| Compound | Symmetry | Case | lab value | Theory | Remark | Result |
|---|---|---|---|---|---|---|
| La$_{4}$NiO$_{8}$Pd | No. 12 | at 4.5 GPa | - | r2SCAN+rVV10 | not the ground state | density of states within about 0.4 eV of the Fermi level 0.055 states/eV per atom; spin polarisation near the Fermi level 21.24 %; largest spin moment on one atom 1.509 μB |
| Ru$_{3}$Si$_{3}$VZr$_{2}$ | No. 38 | - | - | TPSS | - | theoretical band gap 0.0 eV |
| Hf$_{3}$O$_{8}$Zr | No. 38 | - | - | GGA-PBEsol | - | formation energy -3.6 eV/atom |
| HfZr3S8 | Amm2 | - | - | GGA-PBEsol | doubtful | hole mass (harmonic mean over directions) 0.347 m_e |
| S$_{2}$Zr | No. 164 | on the lattice of TiS2 | - | PBE+D3(BJ) | - | mean distance to the nearest neighbour 2.495 Å; mean distance from the Zr site to its 6 nearest neighbours 2.495 Å |
| Al$_{2}$AsSb | No. 31 | - | - | GGA-PBEsol | doubtful | mean distance to the nearest neighbour 2.510 Å; lattice constant b 8.400 Å |
| AlIn$_{2}$O$_{6}$Sc | No. 123 | at 10 GPa | - | GGA-PBEsol | - | lattice constant a 5.297 Å; lattice constant c 3.830 Å; density 6.142 g/cm³; mean distance to the nearest neighbour 1.993 Å; mean distance from the In site to its 12 nearest neighbours 2.670 Å |
| NiO$_{3}$Zn$_{2}$ | No. 164 | -3% biaxial strain in the (0001) plane | - | GGA-PBE | - | magnetic moment 0.0 μB/atom |
| MoN$_{5}$Ti$_{4}$ | No. 166 | +1.5% uniaxial strain along [0001] | - | r²SCAN | - | density of states within about 0.2 eV of the Fermi level 0.410 states/eV per atom |
| CTa | No. 189 | on the lattice of TaN | - | r²SCAN | - | density of states within about 0.2 eV of the Fermi level 0.596 states/eV per atom |
| LuIn2GaO6 | P-6m2 | - | - | MACE-MPA-0 (machine-learned potential) | - | bulk modulus 153 GPa |
| Ir2AgCuAl12 | P3m1 | at 20 GPa | - | rSCAN | - | density of states within about 0.4 eV of the Fermi level 0.277 states/eV per atom |
| SbTaCl8 | P2/m | - | - | r²SCAN | doubtful | hole mass (harmonic mean over directions) 0.991 m_e |
| AlCu$_{2}$GaO$_{4}$ | No. 58 | -3% biaxial strain in the (001) plane | - | CHGNet 0.3.0 (machine-learned potential) | - | energy relative to the unstrained cell 22.96 meV/atom; mean in-plane stress, positive in tension -12.12 GPa |
| Na2TaBiO6 | P4/mmm | +2% uniaxial strain along [100] | - | MACE-MPA-0 (machine-learned potential) | - | volume 14 Å³/atom |
| PbSeTeZn | No. 160 | on the lattice of PbSnSeTe | - | GGA-PBE | - | lowest optical phonon at the zone centre (negative if imaginary) 20.86 cm⁻¹ |
| In6TeSSe4 | Cm | -3.6% biaxial strain in the (001) plane, other dimensions held | - | PBEsol+D3(BJ) | - | theoretical smallest direct gap 0.754 eV |
| Cr$_{2}$Ta | No. 194 | - | volume = 14.11 Å³/atom (diffraction) | SevenNet-l3i5 (machine-learned potential) | - | volume 14 Å³/atom |
| AlInPSb | No. 156 | - | - | LDA | - | volume 26 Å³/atom |
| zinc-blende GaN | No. 216 | - | highest zone-centre phonon = 552 cm⁻¹ | LDA | without LO-TO splitting | highest zone-center phonon 553 cm-1 |
| Al$_{7}$InN$_{8}$ | No. 123 | - | - | GGA-PBEsol | - | theoretical smallest direct gap 3.601 eV |
| Ge$_{2}$NiPd$_{2}$Pt | No. 187 | - | - | PET-OMat-S (machine-learned potential) | without LO-TO splitting | highest zone-center phonon 257 cm-1 |
| YHfNbAl | Pmm2 | - | - | PET-OMat-S (machine-learned potential) | - | formation energy 0.0 eV/atom |
| AlCNi$_{3}$ | No. 221 | - | - | LDA | - | density of states within about 0.2 eV of the Fermi level 0.410 states/eV per atom |